Computed values

Crystal & Symmetry & System & experiment & Functional & Remark & Result \\
\hline
ordered SrZr0.5Ti0.5O3 & Fm-3m & - & - & PBEsol+U & - & computed band gap 2.54 eV \\
Sc3AlN4 & R-3m & - & - & MACE-MPA-0 (machine-learned potential) & - & shear modulus (Hill average) 148.6 GPa; Young's modulus (Hill average) 361.8 GPa; elastic constant C11 426.4 GPa; elastic constant C12 123.5 GPa; elastic constant C13 87.32 GPa; elastic constant C33 471.6 GPa \\
HfZnO3 & R3c & +3% shear strain between [11-20] and [0001] & - & optB88-vdW & - & computed smallest direct gap 3.808 eV \\
wurtzite InP & P63mc & - & InP (F-43m): shear modulus = 34 GPa, Young's modulus = 89 GPa & Vashishta (force field) & - & shear modulus (Hill average) 31.86 GPa; Young's modulus (Hill average) 82.63 GPa; energy relative to the zinc blende structure 3.97 meV/atom \\
Al3Ta2C4 & P63/mmc & - & - & r2SCAN meta-GGA & doubtful: it includes the strain energy of another functional's geometry & energy of formation -0.41 eV/atom \\
Hf3Si3N8 & R3 & +3.38% shear strain between [0001] and [1-100] & - & PBE0@PBE & doubtful: the step to a band edge, which was taken from another method's bands, may not hold here & computed band gap 4.75 eV \\
Co2NiPt & I4/mmm & - & - & DFT (PBE) & - & density of states within about 0.2 eV of the Fermi level 1.052 states/eV per atom; mean Fermi velocity 3.162 10⁵ m/s; spin polarisation near the Fermi level -68.43 %; largest spin moment on one atom 1.772 μB \\
BiInAu4 & R3 & - & - & PET-OMat-S (machine-learned potential) & without LO-TO splitting & top optical phonon 164 cm-1 \\
ordered In0.25Ga0.75S & P3m1 & - & - & PET-MAD-S 1.6+D3(BJ) (machine-learned potential) & - & shear modulus (Hill average) 21.65 GPa; Young's modulus (Hill average) 54.54 GPa; elastic constant C11 108.4 GPa; elastic constant C12 35.06 GPa; elastic constant C13 12.39 GPa; elastic constant C33 44.51 GPa \\
GeSi2N4 & Pm & - & - & DFT (PBEsol) & - & hole mass (harmonic mean over directions) 1.192 m_e \\
NiCoRu & C2/m & +3% uniaxial strain along [010] & - & r2SCAN meta-GGA & - & lattice constant a 9.154 Å; lattice constant b 2.709 Å; lattice constant c 6.009 Å; density 10.16 g/cm³; mean distance to the nearest neighbour 2.467 Å; shortest distance from Ru to its first shell of neighbours 2.545 Å \\
tantala & Cmmm & +3% biaxial strain in the (001) plane, other dimensions held & - & SCAN & doubtful & mean electron mass 0.45 m_e \\
InAlAsSb & Pmm2 & +3.6% uniaxial strain along [001], other dimensions held & - & DFT (PBEsol) & - & energy relative to the unstrained cell 8.550 meV/atom; uniaxial stress, positive in tension 2.615 GPa \\
SbNbC2 & - & 2D slab, +1.2% uniaxial strain in its plane, at right angles to a shortest lattice vector & - & DFT (PBE) & doubtful & ionization energy 5.86 eV \\
Al2NP & R3m & +0.8% uniaxial strain along [1-100] & - & HSE06 hybrid DFT & - & computed band gap 0.26 eV \\
Ni2Pt3CoFe2 & Pmmm & - & - & LAK & - & net moment 1.40 μB/atom \\
ordered Ge0.2Si0.8C & I-4 & -1% uniaxial strain along [110] & - & GFN1-xTB (tight binding) & - & volume 11.4 Å³/atom \\
SnSi4Ge5 & I-4 & -1% uniaxial strain along [001] & - & GLLB-SC & - & hole mass (harmonic mean over directions) 0.172 m_e \\
arsenic(III) sulfide & - & 2D slab & - & DFT (PBEsol) & doubtful: it includes the strain energy of another functional's geometry & energy of formation -0.11 eV/atom \\
Zn2CaP2 & P-3m1 & - & volume = 19.31 Å³/atom (diffraction) & PET-OMAD-S+D3(BJ) (machine-learned potential) & - & volume 17.7 Å³/atom \\
HfSiGe2 & Pm & - & - & PET-OMat-S (machine-learned potential) & doubtful & shear modulus (Hill average) 27.31 GPa; Young's modulus (Hill average) 73.95 GPa; Poisson's ratio (Hill average) 0.354; longitudinal speed of sound in a polycrystal 4.168 km/s; transverse speed of sound in a polycrystal 1.982 km/s; elastic Debye temperature 240.5 K \\
CaIn2Si2 & P4mm & +1.5% uniaxial strain along [001], other dimensions held & - & PBE+D3(BJ) & - & density of states within about 0.2 eV of the Fermi level 0.168 states/eV per atom; energy relative to the unstrained cell 1.150 meV/atom; uniaxial stress, positive in tension 0.881 GPa \\
InNa2Cl3 & P-3m1 & - & - & PET-OMAD-S (machine-learned potential) & - & energy of formation -1.46 eV/atom \\
cubic tungsten(VI) oxide & - & +2.4% uniaxial strain along [111], other dimensions held & - & r2SCAN meta-GGA & - & energy relative to the unstrained cell 8.127 meV/atom; uniaxial stress, positive in tension 8.258 GPa \\
stannite copper manganese tin sulfide & - & +1.5% biaxial strain in the (100) plane & - & DFT (PBE) & - & volume 20.9 Å³/atom \\
GeSe & - & sheet & - & DFT (PBEsol) & - & ionization energy 4.62 eV \\
CuAu-type In0.5Ga0.5As & - & +3% uniaxial strain along [110] & - & AM05 & - & lowest optical phonon at the zone centre (negative if imaginary) 61.00 cm⁻¹ \\
Zn6Sb3BrCl2 & P31m & - & - & r²SCAN+D3(BJ) & - & volume 27.3 Å³/atom \\
Al2Sc5As7 & C2/m & - & - & DFT (PBEsol) & - & density of states within about 0.4 eV of the Fermi level 0.203 states/eV per atom \\
K6Si2O7 & P21/c & +0.8% uniaxial strain along [010] & unstrained K6Si2O7 (P21/c): volume = 17.05 Å³/atom (diffraction) & DFT (PBEsol) & - & volume 16.9 Å³/atom \\
VRuO4 & P-421m & - & - & SevenNet-l3i5 (machine-learned potential) & doubtful: it relaxed to a cell whose proportions differ from the given one's by over 8% & elastic constant C44 58.87 GPa; Poisson's ratio (Hill average) 0.352; longitudinal speed of sound in a polycrystal 7.301 km/s; transverse speed of sound in a polycrystal 3.489 km/s; elastic Debye temperature 531.3 K \\
Ta2MoSi6 & C222 & - & - & DFT (PBE) & - & volume 14.3 Å³/atom \\